Calculated properties

WC gives cubic caesium lead chloride (space group #221) ([110] axis strained uniaxially by +3%) a theoretical smallest direct gap of 1.823 eV. PET-MAD-S 1.6+D3(BJ) (machine-learned potential) predicts that C₁₀H₈I₂N₂Pt (space group #15) has a V/N of 13 Å³/atom. In the lab, C10H8I2N2Pt (C2/c) shows a volume of 13.24 Å³/atom (295 K, diffraction). PBEsol+SOC gives Fe₂AgGa₃ (space group #123) (FM ordering) a theoretical VBM–CBM gap of 0.0 eV. r2SCAN+rVV10 gives PbHgS₂ (space group #11) a V/N of 25 Å³/atom. DFT-PBEsol gives Au₇Ag₂In₂ (space group #12) (ε = +1% along [001], all other strain components zero) a theoretical VBM–CBM gap of 0.0 eV. r2SCAN+rVV10 gives Kr (space group P63/mmc) (at 8 GPa) a conduction-band effective mass of 0.34 m_e. In the lab, Kr (solid, Fm-3m) at ambient pressure shows an electron mass of 0.5 m_e (from Wannier series of methyl iodide impurity, impurity absorption spectra). GW (G0W0@HSE06) predicts that K₃Mg₂F₇ (space group #139) has a theoretical smallest direct gap of 11.70 eV and a median optical transition energy E_med of 23.36 eV. SevenNet-l3i5 (machine-learned potential) predicts that FeCo4Ga5 (space group P4/mmm) (remark: without LO-TO splitting) has a top zone-centre optical mode of 254 1/cm. DFT-PBEsol gives La₂Rh₂PdGe₃ (space group #38) a density of states within about 0.2 eV of the Fermi energy of 0.501 states/eV per atom. evGW0@r2SCAN predicts that Cs2NaLi2Br5 (space group P1) (+3% uniaxial strain along [100], other dimensions held) has a theoretical smallest direct gap of 7.080 eV. rVV10 gives IrZrTe₄ (space group #10) (remark: without LO-TO splitting) a top zone-centre optical mode of 202 1/cm. HSE06+D3(BJ) gives C2N2S2Se (space group Pnma) a theoretical smallest direct gap of 3.510 eV. DFT-PBEsol predicts that VHfTaO₆ (space group #102) has a density of states within about 0.4 eV of the Fermi energy of 0.374 states/eV per atom, a DOS spin polarization near E_F of 99.81 % and a largest single-site spin moment (m_max) of 1.734 μ_B. HSE06+D3 predicts that xenon (space group #194) (under an applied pressure of 4 GPa) has a unit-cell edge length a of 3.931 Å, a unit-cell parameter c of 6.421 Å, a volumetric mass density of 5.073 g/cm3, an average nearest-neighbor distance of 3.931 Å, a shortest Xe nearest-neighbour distance of 3.931 Å and a longest center-to-vertex distance in the Xe coordination polyhedron of 3.932 Å. Experiment gives Xe (P63/mmc) a = 4.34 Å (film, 26 K). Experiment gives Xe (fcc, Fm-3m) at ambient pressure a density of 3.78 g/cm³. DFT-PBEsol predicts that NaLi₂MoO₄ (space group #121) (keeping the NaLi₂CrO₄ lattice) has a density of states within about 0.2 eV of the Fermi energy of 0.558 states/eV per atom, a DOS spin polarization near E_F of 99.61 % and a largest single-site spin moment (m_max) of 0.738 μ_B. rMS-RPBEl gives ordered Co₃Al₀.₅Ga₀.₅ (space group #123) (biaxially strained by +1.5% in the (110) plane, cell otherwise fixed) a net magnetic moment μ of 1.1 Bohr magnetons per atom.